Calculated properties

formula; space group; case; measured; method; result
VTl2CS(11-20) surface; P-6m2; 6.8 Å thin film; -; DFT (LDA); surface energy 0.4 J/m²
LaNi2P2; I4/mmm; Zn substituting for Ni, 1 in 10; -; DFT-PBE; density of states within about 0.4 eV of the Fermi level 0.588 states/eV per atom
SnSiGe2; P-4m2; neutral Si vacancy, 32-atom cell; -; DFT-r2SCAN; "mean outward shift of the defect site's first shell of neighbours -0.278 Å; largest shift of a host atom 0.334 Å"
diphosphorus triselenide; P2_1/c; freestanding sheet, 2-layer; -; DFT-HSE06; ionization potential 5.8 eV
PdRuSi4; R-3m; neutral point defect V_{Si} (10-fold site), 24-atom host supercell; -; DFT-r2SCAN; density of states within about 0.4 eV of the Fermi level 0.393 states/eV per atom
In2GaAl2Sb5; R3m; -; -; PET-OMat-S (machine-learned potential); bulk modulus 42 GPa
silver diphosphide; P2_1/c; neutral point defect H_{i}, 24-atom host supercell; -; DFT-PBEsol; "computed widest gap near the Fermi level 0.234 eV; computed gap between filled and empty levels 0.000 eV"
CdCaF4; Pmmn; -; -; DFT-PBE; lowest optical phonon at the zone centre (negative if imaginary) 83.49 cm⁻¹
B2 MgAg; Pm-3m; -; volume 18.16 Å³/atom (diffraction); PET-OMat-S (machine-learned potential); volume 19 Å³ per atom
θ-Ga2Cu; P4/mmm; neutral point defect V_{Ga}, Cu-rich case, periodic cell with 24 atoms; -; DFT (LDA); defect formation energy 1.1 eV
Al5P4As; I-4; neutral point defect V_{As}, 40-atom host supercell; -; DFT-PBEsol; "net spin moment of the cell 1 μB; largest spin moment on one atom 0.043 μB"
Ge2Si3; C2/m; point defect In_{Ge} (next to 3 Ge and 1 Si), 1 out of 12; -; PET-OMAD-S (machine-learned potential); substitution energy 0.9 eV